compound  space group  case  lab value  theory  calculated E_gap [eV]
In4P3Sb  -  (11-20) film, film thickness ~11 Å, {110}-oriented with respect to the parent cubic axes, Bi in place of the outermost Sb  -  HSE06  1.26
(101) IrNiSn4 surface  No. 123  slab thickness = 10.9 Å  -  r²SCAN  0.00
Ca2LaYAg2Te6  No. 12  -  -  HSE06  1.53
B1 cerium(III) nitride  -  -  band gap 0 eV (a metal, no gap)  r²SCAN  0.00
PbHgSeS  No. 6  -  -  HSE06  1.17
(100) Sc2Ti2Ge2N surface  No. 139  slab thickness = 4.0 Å  -  PBEsol  0.00
Sc3Ru2Ga  No. 123  -  -  HSE06  0.00
(001) Pd2Au3Sn2 surface  No. 12  slab thickness = 7.7 Å  -  HSE06  0.00
Cu2GeSe3  Cmc21  (100) surface, 11.7 Å film  bulk Cu2GeSe3 (Imm2): band gap 0.78 eV  PBEsol  0.32
(100) LaCoNiAs2 surface  No. 119  slab thickness = 8.1 Å  -  HSE06  0.00
CaCdO2  P4/mmm  -  Cd0.5Ca0.5O (alloy, Fm-3m): optical gap 2.83 eV  PBEsol  0.00
(010) Ca5As4P4 surface  No. 12  slab thickness = 12.1 Å  -  r²SCAN  1.51